Calculated properties

Formula & Space group & System & Method & Volume [Å^3/atom] & measured \\
\hline
BaCa₅Sr₃Mg₃ & Cmm2, #35 & - & SG4 & 40.4 & - \\
VMo₃ & Fm3̄m, #225 & - & r2SCAN meta-GGA & 15.0 & - \\
ordered In₀.₅Al₀.₅P₀.₅As₀.₅ & Pmm2, #25 & under uniaxial strain of -0.75% in the [001] direction & r2SCAN meta-GGA & 24.2 & - \\
In₃AuP₄ & I4̄2m, #121 & - & DFT (PBEsol) & 24.2 & - \\
CoSnF6 & R-3 & - & SevenNet-0 (machine-learned potential) & 14.6 & volume 13.65 Å³/atom (diffraction) \\
ZnN₂F₂ & C2/m, #12 & at a pressure of 1 GPa & rVV10 & 13.6 & - \\
KHg₂AlS₄ & I222, #23 & at a pressure of 0.5 GPa & DFT-LDA & 23.4 & - \\
ordered Si₀.₇₅Ge₀.₂₅TeI & P1, #1 & - & rVV10 & 35.9 & - \\
Ba2SiO4 & Fddd & - & HSE06 hybrid DFT & 17.5 & Ba2SiO4 (Pnma): volume 15.84 Å³/atom (diffraction) \\
Y₄Se₃SCl₄ & Fmm2, #42 & - & r2SCAN+D3(BJ)-ATM & 28.2 & - \\
RhSn2 & Fm-3m & - & r2SCAN meta-GGA & 21.3 & RhSn2 (I4/mcm): volume 19.37 Å³/atom (diffraction) \\
SrHgC₂O₆ & R3̄, #148 & - & DFT (PBEsol) & 13.3 & - \\
CsBrCl₂ & R3̄m, #166 & - & DFT (PBEsol) & 31.9 & - \\
ordered Mo₀.₅W₀.₅Ge₂ & Cmmm, #65 & at a pressure of 9 GPa & PET-OMat-S (machine-learned potential) & 14.6 & - \\
Au₃AgBi₂ & I4/mmm, #139 & - & DFT (PBEsol) & 23.2 & - \\
TiSi3O8 & P2/m & - & rigid-ion Morse (force field) & 8.8 & - \\
Mg3SnSe4 & Cmmm & - & PET-OMAD-S (machine-learned potential) & 22.0 & - \\
T′-La2CuO4 & I4/mmm & -0.75% biaxial strain in the (100) plane & CHGNet 0.3.0 (machine-learned potential) & 14.5 & unstrained La2CuO4 (Cmce): volume 13.58 Å³/atom (diffraction) \\
Ti2S & P63/mmc & - & r2SCAN meta-GGA & 16.1 & Ti2S (Pnnm): volume 14.72 Å³/atom (diffraction) \\
CuZn₂Ge & P6₃/mmc, #194 & - & r2SCAN meta-GGA & 15.1 & - \\
ordered Sn₀.₈₇₅Ge₀.₁₂₅AsSe & P2, #3 & at a pressure of 3 GPa & PET-OMat-S+D3(BJ) (machine-learned potential) & 25.4 & - \\
In₄Bi & P3̄m1, #164 & - & r2SCAN+SOC & 28.1 & - \\
Ta₅Pt & C2/m, #12 & +0.75% (100) biaxial strain & EAM (force field) & 17.9 & - \\
MgAg₂Cu & I4/mmm, #139 & -1.2% (110) biaxial strain & HSE06 hybrid DFT & 16.2 & - \\